First-principles data

Calculations on Ca1 P2 Sr1 (space group P-62m) with a fit to the RPA's screening (on r2SCAN's bands) yield an inverse screening length of 1.21 Å⁻¹. With r²SCAN, we obtain for As2 Ti1 Zr1(10-11) (space group P6_3mc) a surface energy σ of 1.30 J/m². With r²SCAN, we obtain for C1 Fe8(103) (space group I4/mmm) a work function φ of 4.26 eV. With PBE0, we obtain for CrF3 (chromium trifluoride) (space group R-3c) a calculated Eg^dir of 6.02 eV, a density of 3.63 g/cm3 and a ΔE vs. competing phases of -206 meV/atom. In experiments on CrF3 (R-3c), the density is 3.8 g/cm³ (288 to 298 K). Calculations on α-cobalt sulphate with HSE06 yield a mean free path above which phonons carry half of the heat at 300 K (Boltzmann transport, HSE06) of 11.1 nm and a fractional four-phonon scattering rate Γ4/Γ_tot of heat-carrying phonons at 300 K from the HSE06 Boltzmann transport equation (BTE) of 11.2 %. Calculations on the (110) surface of Ni2MnIn (space group Fm-3m) with r²SCAN yield a work function φ of 4.52 eV. Calculations on the (201) surface of Dy2ZnS4 (space group Pnma) with r2SCAN+rVV10 yield a surface energy σ of 0.87 J/m². Calculations on CaBi2Nb2O9 (space group Cmc21) with r2SCAN+rVV10 yield an average volume per atom of 13.1 Å^3/atom. Calculations on the (311) surface of YPt4Ag (space group F-43m) with r2SCAN+rVV10 yield a surface energy σ of 2.00 J/m². With r²SCAN, we obtain for Co1 Fe1 (space group Fd-3m) a ΔEf of -0.10 eV atom⁻¹. With r2SCAN with the coupling to phonons, we obtain for Ge1 Hf1 Ti2 (space group Cmcm) a γ (r2SCAN) of 11.01 mJ/(mol K²). Calculations on As1 Se4 Tl3 (space group Pnma) with HSEsol yield an average volume per atom of 29.4 Å^3/atom. With r2SCAN, of the electrons alone, at long wavelengths, we obtain for Al3 In1 N4 (space group Cm) a birefringence δ of 0.067 and a real part of the refractive index of 2.194. With r2SCAN+rVV10, we obtain for the (100) surface of Ti5NbC3 (space group C2/m) a surface energy σ of 2.29 J/m². Calculations on Be3 Se4 Zn1 (space group P-43m) with r2SCAN+rVV10 yield a r2SCAN-BTE κl ∥ a at 300 K of 29.44 W/(m K), a BTE-calculated b-direction phonon thermal conductivity κph at 300 K in r2SCAN of 29.44 W/(m K), a r2SCAN BTE lattice thermal conductivity along c at 300 K of 29.44 W/(m K), a r2SCAN BTE mean free path Λ50 at 50% thermal conductivity accumulation at 300 K of 157.2 nm, an average lattice thermal conductivity κL at 300 K without isotope scattering (Boltzmann transport equation, r2SCAN) of 33.67 W/(m K) and a four-phonon contribution to the total scattering rate of heat-carrying phonons at 300 K (BTE, r2SCAN) of 6.4 %. With anisotropic Eliashberg theory in r2SCAN, we obtain for Br1 S4 Y5 (space group I4/m) an anisotropic Eliashberg Tc with the r2SCAN functional (incl. SOC correction, if any) of 7.2 K. Calculations on Al1 Rb1 Te2 (space group I4/mcm) with r2SCAN+rVV10 yield an average volume per atom of 33.7 Å^3/atom. With perturbation theory (r2SCAN), we obtain for In2 Mg3 Se6 (space group R3) a high-frequency dielectric constant used as input to AMSET of 5.3. With Boltzmann equation in r2SCAN, with Mg's mass set to 63, we obtain for Ba1 Co1 Mg1 N2 (space group C2/m) (temperature: 300, mass of: Mg, mass: 63.0) a mean phonon Γ/ω at 300 K (r2SCAN BTE, atomic mass of one species altered) of 2.51 %, a relative coherence contribution to the lattice thermal conductivity at 300 K (BTE, r2SCAN, one element's mass changed) of 2.84 %, a Γ_4ph/Γ_total of heat-carrying phonons at 300 K (r2SCAN, BTE, mass of one element changed) of 5.2 % and a mean free path above which phonons carry half of the heat at 300 K (Boltzmann transport equation, r²SCAN, altered mass for one element) of 46.2 nm. Calculations on Co4 Fe1 Ga1 (space group C2/m) with r²SCAN yield a ΔEf of -0.11 eV atom⁻¹. With r2SCAN+DMFT at 600 K with a fixed double counting, paramagnetic, from the conductivity under 0.5 eV, we obtain for full-Heusler Co2FeGe a DMFT plasma energy from the partial conductivity sum rule with a cutoff of 0.5 eV of 3.63 eV. With r2SCAN, quasi-harmonic to first order, we obtain for Sc5Si2Te2 (space group Cmce) a mean linear thermal expansion coefficient at 300 K from r2SCAN of 12.8 10⁻⁶/K, a r²SCAN mean coefficient of linear thermal expansion (CLTE) between 300 and 1000 K of 13.5 10⁻⁶/K, a thermodynamic Gruneisen parameter γth at T = 300 K from the r2SCAN meta-GGA of 1.54 and a constant-volume thermal pressure coefficient at 300 K from the r2SCAN functional of 2.81 MPa/K. Calculations on beta-tin(II) tetraborate with r²SCAN yield a r2SCAN-BTE κl ∥ a at 300 K of 4.06 W/(m K), a BTE-calculated b-direction phonon thermal conductivity κph at 300 K in r2SCAN of 8.16 W/(m K), a r2SCAN BTE lattice thermal conductivity along c at 300 K of 8.00 W/(m K), a r2SCAN BTE mean free path Λ50 at 50% thermal conductivity accumulation at 300 K of 7.1 nm, an average lattice thermal conductivity κL at 300 K without isotope scattering (Boltzmann transport equation, r2SCAN) of 7.01 W/(m K) and a four-phonon contribution to the total scattering rate of heat-carrying phonons at 300 K (BTE, r2SCAN) of 7.2 %. With r²SCAN, we obtain for Cu1 Rh1 Zr1(110) (space group P4/nmm) a surface energy σ of 1.60 J/m². Calculations on Co1 Ga1 Mn2 (space group Imm2) with r²SCAN (remark: the magnetic order is undecided) yield a maximum local magnetic moment of 3.53 μB, a saturation magnetic polarisation Js of 0.00 T, an absolute value of the spin polarization at EF of 0.00 % and an energy of the lowest non-ferromagnetic order relative to the ferromagnetic state of -98 meV per magnetic atom. In experiments on Co1 Ga1 Mn2 (F-43m), the saturation moment per atom is 0.5125 μB (polycrystal, 5 K, SQUID VSM magnetisation). Calculations on LiMn2(PO4)(P2O7) (space group C2) with HSE06 yield a calculated Eg^dir of 2.81 eV. With r2SCAN, from the Fermi surface, we obtain for Ni6 Ti1 W1 (space group P-6m2) a mean intraband plasma frequency of 3.17 eV. Calculations on In6S7 (hexaindium heptasulfide) (space group P2_1/m) with HSE06 yield a calculated band gap Eg of 0.69 eV. Experimentally, it has a band gap of 0.93 eV (optical band-edge spectroscopy). Calculations on Fe1 Mo1 Si1 (space group Pnma) with r²SCAN yield a ΔEf of -0.30 eV atom⁻¹. Calculations on Cu1 Na1 S3 Zr1(010) (space group Cmcm) with r²SCAN yield an IP of 3.12 eV. Calculations on Mo1 Nd1 O4 (space group C2/c) with HSE06 (remark: 4f moments left out) yield a magnetic moment of 0.00 μ_B/atom. Calculations on Hf1 Ir2 Zr1 (space group Cmcm) with r²SCAN yield a magnetic moment of 0.00 μ_B/atom.